## WCrO6, isolated sheet
SCAN results
remark: doubtful: it includes the strain energy of another functional's geometry
energy of formation: -1.84 eV/atom

## Ti3MoS2Se6 in P3m1, no. 156
rev-vdW-DF2 results
density of states within about 0.4 eV of the Fermi level: 0.337 states/eV per atom

## K2CuBiI6 in Fm-3m, no. 225
HSE06 results
calculated band gap: 1.09 eV

## Ge2HfSnO6 in P4/mmm, no. 123
SevenNet-l3i5 (machine-learned potential) results
lowest optical phonon at the zone centre (negative if imaginary): -273.8 cm⁻¹

## MnCoAl2 in P4/mmm, no. 123
optB88-vdW results
net moment: 0.36 μB/atom

## spinel CuV2S4, external pressure of 6 GPa
PBEsol results
density of states within about 0.4 eV of the Fermi level: 0.738 states/eV per atom
largest spin moment on one atom: 0.000 μB

## Au6In4SnBi in C2/m, no. 12, under biaxial strain of -2.4% in the (010) plane
PBE results
volume: 23.0 Å³/atom

## hexagonal InGaO3 in P6_3/mmc, no. 194, under biaxial strain of +1% in the (0001) plane
PET-OMAD-S (machine-learned potential) results
energy relative to the unstrained cell: 2.124 meV/atom
mean in-plane stress, positive in tension: 2.876 GPa

## Y2ScAlN4 in R-3m
PET-OMAD-S (machine-learned potential) results
shear modulus (Hill average): 107.1 GPa
Young's modulus (Hill average): 269.2 GPa
elastic constant C11: 323.9 GPa
elastic constant C12: 122.3 GPa
elastic constant C13: 96.49 GPa
elastic constant C33: 379.9 GPa

## CdZnS2 in P63mc, P3m1 order with 50% unlike pairs
PET-MAD-S 1.6 (machine-learned potential) results
energy relative to the P3m1 order with 25% unlike pairs: 2.102 meV/atom

## EuYPt in Pnma
PBE+U results
largest spin moment on one atom: 6.780 μB

## 2H-SiC in P6_3mc, no. 186, under biaxial strain of +1.5% in the (0001) plane
GW (G₀W₀@PBE) results
calculated smallest direct gap: 4.777 eV
expt.: unstrained SiC (3C, F-43m): smallest direct gap = 6.0 eV (298 K)

## cubic NaTaO3, external pressure of 8 GPa
HSE06 results
calculated smallest direct gap: 4.615 eV
expt.: NaTaO3 (orthorhombic perovskite, Pnma) at ambient pressure: band gap = 4.0 eV

## ordered Hf0.25Zr0.75S2 in P-43m, no. 215
HSE06@PBE results
calculated band gap: 2.10 eV

## wurtzite Si0.5Ge0.5
SevenNet-l3i5 (machine-learned potential) results
shear modulus (Hill average): 38.52 GPa
Young's modulus (Hill average): 98.06 GPa
energy relative to the Imm2 structure: 36.60 meV/atom
Poisson's ratio (Hill average): 0.273
Vickers hardness (empirical estimate): 5.817 GPa
longitudinal speed of sound in a polycrystal: 5.686 km/s

## EuPb3 in P4/mmm
MACE-MPA-0 (machine-learned potential) results
volume: 30.6 Å³/atom
expt.: EuPb3 (Pm-3m): volume = 29.74 Å³/atom (diffraction)